Simulation summary

We ran r²SCAN+U+rVV10 on ZnNi9O10 (P-1, No. 2) and found that its atomic volume is 9.1 Å³ per atom.

When Mg4Al6O12Te (I-43m, No. 217) is calculated with r²SCAN, the atomic volume is 14.3 Å³ per atom.

When ScMgCo4B4 (P4/mmm) is calculated with r²SCAN, the atomic volume is 9.8 Å³ per atom.

We ran r²SCAN on LuMg2Cr3S8 (R-3m, No. 166) and found that its atomic volume is 20.0 Å³ per atom.

When SrZr(BO3)2 (R-3, No. 148) is calculated with HSE06, the atomic volume is 12.3 Å³ per atom.

When La4Ni3RuSi4 (Pmm2, No. 25) is calculated with r²SCAN, the atomic volume is 20.8 Å³ per atom.

We ran r²SCAN on NaCaRhH6 (F-43m, No. 216) and found that its atomic volume is 10.2 Å³ per atom.

We ran r²SCAN on Hg (R-3m) (no spin) and found that its atomic volume is 27.0 Å³ per atom. When Hg (R-3m) is measured, the volume is 23.35 Å³/atom (diffraction).

We ran r²SCAN on PrIr2Zn4 (I4/mmm, No. 139) and found that its atomic volume is 16.1 Å³ per atom.

When GdPd2In (Fm-3m) is calculated with r²SCAN, the atomic volume is 19.6 Å³ per atom. As measured, it has a volume of 19.27 Å³/atom (diffraction).

When HfNb4Sb4 (I4/m, No. 87) is calculated with GGA-PBEsol, the atomic volume is 21.1 Å³ per atom.

When CrTi2F9 (P-3m1, No. 164) is calculated with r²SCAN, the atomic volume is 14.6 Å³ per atom.

We ran r²SCANh on LiCu15Cd8Si8Se24S8 (P1, No. 1) and found that its atomic volume is 21.6 Å³ per atom.

We ran GGA-PBEsol on MgHg2 (I4/mmm, No. 139) and found that its atomic volume is 21.1 Å³ per atom. When it is measured, the volume is 21.60 Å³/atom (diffraction).

We ran r²SCAN+rVV10 on NdSb3Se6 (P21/m, No. 11) and found that its atomic volume is 28.4 Å³ per atom.

When Pt2Ga2Al (P-3m1, No. 164) is calculated with r²SCAN, the atomic volume is 16.2 Å³ per atom.